Computed values

Crystal & Space group & Method & Remark & Formation enthalpy [eV per atom] & experiment \\
\hline
monoclinic MgSnZn4O6 & Cm, monoclinic & DFT-LDA & - & -1.91 & - \\
AlBN2 & Imm2 & DFT-LDA & doubtful: it includes the strain energy of another functional's geometry & -1.41 & - \\
ferroelectric LiNbO3 & R3c & GGA-PBEsol & - & -2.71 & formation enthalpy -1342 kJ/mol (rhombohedral, powder, 298 K, oxide melt solution calorimetry with thermochemical cycle) \\
MgGeAs2 & I-42d & r2SCAN meta-GGA & - & -0.37 & - \\
Ge6Si3C & Cm & PET-OMat-S (machine-learned potential) & - & 0.21 & - \\
rhombohedral HfZr4CN4 & R3m, rhombohedral & r2SCAN meta-GGA & doubtful: it includes the strain energy of another functional's geometry & -1.83 & - \\
ScSbSeTe2 & R3m & r²SCAN+D3(BJ) & - & -0.81 & - \\
tetragonal Mo5As4 & I4/m, tetragonal & PET-OMat-S (machine-learned potential) & - & -0.25 & - \\